Computed values

Ir3Ru in Fmmm, orthorhombic by MACE-MPA-0 (machine-learned potential) -> volume 14.3 Å³/atom
TiTa2Mn in P4/mmm by PBEsol -> volume 15.4 Å³/atom
AlGaIn2Sb4 in Cm, monoclinic by AM05 -> volume 32.3 Å³/atom
AsLaPd in F-43m, cubic by HSE06 -> volume 23.8 Å³/atom
BaYSe2F in P4/mmm, -2% biaxial strain in the (001) plane by rev-vdW-DF2 -> volume 26.4 Å³/atom
As2B5Ga2Sb5 in R3m, rhombohedral by MACE-MPA-0 (machine-learned potential) (remark: doubtful: it relaxed to a cell whose proportions differ from the given one's by over 8%) -> volume 19.5 Å³/atom
Cs4S4SeTe in Cm, monoclinic by LDA -> volume 32.0 Å³/atom
CdSnBiSb in Cm by HISS -> volume 36.0 Å³/atom
CuInLa2 in Fm-3m, cubic by PBEsol -> volume 26.9 Å³/atom
H6IrLa in R-3m, rhombohedral, -1.2% biaxial strain in the (11-20) plane by vdW-DF3-opt1 -> volume 8.9 Å³/atom
AgAlCl6Cs2 in Fm-3m, cubic by r²SCAN -> volume 26.8 Å³/atom
mercury selenide (HgSe) in Pmmn, orthorhombic by Stillinger-Weber (force field) -> volume 32.3 Å³/atom; vs experiment: HgSe (F-43m): volume = 28.15 Å³/atom (diffraction)
Rb3Sc3Te4Se2 in C2/m by r²SCAN -> volume 32.1 Å³/atom
Cl2HgTl2 in I4/mmm, tetragonal by PET-MAD-S 1.6 (machine-learned potential) -> volume 36.7 Å³/atom
lithium antimonide (Li3Sb) in Immm, orthorhombic by PET-OMAD-S (machine-learned potential) -> volume 17.0 Å³/atom; vs experiment: Li3Sb (Fm-3m): volume = 17.64 Å³/atom (diffraction)
zinc tin antimonide (ZnSnSb2) in P-4m2, tetragonal by PBEsol -> volume 31.1 Å³/atom
HO4Rb3Se in P-43m, cubic by PBEsol -> volume 21.6 Å³/atom
Ca2La4Pd3Pt3 in I4/mmm, tetragonal by PET-MAD-S 1.6 (machine-learned potential) -> volume 23.1 Å³/atom
GeSi in R-3m, rhombohedral by PBEsol -> volume 21.3 Å³/atom
O7Sc2Ti2 in C2/m, monoclinic by r²SCAN -> volume 13.1 Å³/atom
In2Ge2O7 in P21/c by MACE-MPA-0+D3(BJ) (machine-learned potential) -> volume 13.1 Å³/atom; vs experiment: In2Ge2O7 (C2/m): volume = 12.73 Å³/atom (300 K, diffraction)
BGa3In2Sb6 in Pmm2, orthorhombic by r²SCAN -> volume 28.9 Å³/atom
Mo2PtTa in P42/mmc, tetragonal by r²SCAN -> volume 16.1 Å³/atom
GaLuNi4 in F-43m, cubic by r²SCAN -> volume 13.1 Å³/atom
Ta4Ti3 in P6/mmm, hexagonal by SCAN+rVV10 -> volume 17.2 Å³/atom
Bi2IrLiO6 in R3, rhombohedral, -3.6% biaxial strain in the (11-20) plane by PET-OMat-S (machine-learned potential) -> volume 12.6 Å³/atom
HgI2 in Cmc21, at 2 GPa by r2SCAN+D3(BJ) -> volume 35.1 Å³/atom; vs experiment: HgI2 (Cmc21) at ambient pressure: volume = 40.75 Å³/atom (diffraction)
InLuScZn in I4/mmm, tetragonal, -1.5% biaxial strain in the (110) plane by HISS+SOC -> volume 21.5 Å³/atom
Al4As4BiIn in R3m, rhombohedral by PBEsol -> volume 25.5 Å³/atom
AlB3P2Sb2 in Cmm2, orthorhombic by r²SCAN -> volume 17.0 Å³/atom
KHSe in R3m by r²SCAN -> volume 25.4 Å³/atom
SrAuCuSi2 in I-4m2 by MS0 -> volume 18.3 Å³/atom